{"formula": "RbCuZrS3", "sg": "Cmcm, no. 63", "xc": "HSEsol", "cell volume per atom [Å^3/atom]": 22}
{"formula": "Na7Co2O6", "sg": "C2/c, no. 15", "xc": "r²SCAN0", "ΔEf [eV per atom]": -1.5}
{"formula": "rock-salt MgS", "sg": "Fm-3m", "xc": "PET-OMat, Reuss's bound at 300 K, on a structure that the potential relaxed and DFT didn't", "incompressibility [GPa]": 70, "observed": "bulk modulus = 78.9 GPa (powder, high-pressure equation of state)"}
{"formula": "thenardite (Na2SO4)", "sg": "Fddd", "xc": "BLYP", "εs": 6, "observed": "static permittivity = 7.9 (298 K)"}
{"formula": "CsCl-type thallous iodide", "sg": "Pm-3m, no. 221", "xc": "PBE0", "unit-cell parameter a [Å]": 4.257, "observed": "a = 4.2 Å (CsCl type, 298 K)"}
{"formula": "C1b MnNiSb", "xc": "BEEF-vdW", "spin moment of manganese [Bohr magnetons]": 3.74, "spin moment of nickel [Bohr magnetons]": 0.23, "observed": "ordered moment = 3.85 μB (for Mn, XMCD sum rules), ordered moment = 0.19 μB (for Ni, 15 K, polarized neutron scattering)"}
{"formula": "CsGeB3O7", "sg": "Pna2_1, no. 33", "xc": "PBE0", "unit-cell parameter a [Å]": 9.614, "cell length b [Å]": 10.101, "length of lattice vector c [Å]": 7.032, "observed": "a = 9.542, b = 9.823, c = 7.009 Å (293 K, diffraction, on the paper's own axes)"}
{"formula": "brannerite-type magnesium metavanadate", "xc": "r²SCAN+rVV10", "E_coh [eV per atom]": 5.90}
{"formula": "pyrophanite (manganese(II) titanate)", "xc": "DFT (PBE)", "remark": "in its own antiferromagnetic order", "net magnetization [Bohr magnetons per atom]": 0.0}
{"formula": "pyrite-type ruthenium disulphide", "sg": "Pa-3, no. 205", "xc": "vdW-DF2", "cell volume per atom [Å^3/atom]": 17, "observed": "volume = 14.72 Å³/atom (diffraction)"}
{"formula": "CrB", "sg": "Cmcm", "xc": "r2SCAN meta-GGA", "cell volume per atom [Å^3/atom]": 8, "observed": "volume = 8.50 Å³/atom (diffraction)"}
{"formula": "B2 YRh", "sg": "Pm-3m", "xc": "SCAN", "ΔEf [eV per atom]": -0.9, "observed": "formation enthalpy = -152.2 kJ/mol (powder, direct synthesis calorimetry at 1473 K)"}
{"formula": "Hf2Au", "sg": "I4/mmm", "xc": "rVV10", "cell volume per atom [Å^3/atom]": 21, "observed": "volume = 20.19 Å³/atom (diffraction)"}
{"formula": "YbVO4", "sg": "I41/amd", "xc": "HSE06+D3", "ΔEf [eV per atom]": -3.0}
{"formula": "NbCo3", "sg": "P6_3mc, no. 186", "xc": "DFT (PBE)", "unit-cell parameter a [Å]": 4.709, "length of lattice vector c [Å]": 15.452}
{"formula": "orthorhombic bismuth orthotantalate", "xc": "DFT-LDA", "remark": "of the electrons alone, at long wavelengths", "optical index n": 2.46, "birefringence Δn": 0.103}
{"formula": "tetragonal CsPb2Br5", "xc": "AM05", "G_iso [GPa]": 7.12, "tensile modulus (isotropic) [GPa]": 17.8, "ν_iso": 0.246, "C11 [GPa]": 27.7, "C12 [GPa]": 16.0, "C13 [GPa]": 5.3}
{"formula": "rock-salt cobalt monoxide", "xc": "optB86b-vdW", "remark": "the mean of the levels into which its lower symmetry splits it", "TO phonon frequency at Γ [1/cm]": 364, "observed": "zone-centre TO phonon = 349 cm⁻¹ (infrared)"}
{"formula": "rock-salt AgF", "sg": "Fm-3m", "xc": "r²SCAN+rVV10", "E_coh [eV per atom]": 3.17, "observed": "cohesive energy = 136 kcal/mol, or 2.95 eV per atom (six-coordinate structure)"}
{"formula": "ZnSc2S4", "sg": "Fd-3m", "xc": "revPBE+D3", "unit-cell parameter a [Å]": 10.366, "observed": "a = 10.481 Å (cubic spinel, powder X-ray diffraction)"}
{"formula": "o-Ni4B3", "case": "on the r2SCAN structure", "xc": "RPA", "ΔEf [eV per atom]": -0.2, "observed": "formation enthalpy = -179.1 kJ/mol (orthorhombic, 298 K)"}
{"formula": "tetragonal sodium tetrathiophosphate", "xc": "MS2", "remark": "without LO-TO splitting", "top zone-centre optical mode [1/cm]": 575, "observed": "highest zone-centre phonon = 570 cm⁻¹ (powder, 100 K, Raman)"}
{"formula": "Mn7SiO12", "sg": "I4_1/acd, no. 142", "xc": "HSEsol", "incompressibility [GPa]": 204}
{"formula": "chalcopyrite-type zinc silicon diphosphide", "xc": "DFT-LDA", "C33 [GPa]": 151, "C44 [GPa]": 75.4, "C66 [GPa]": 74.2}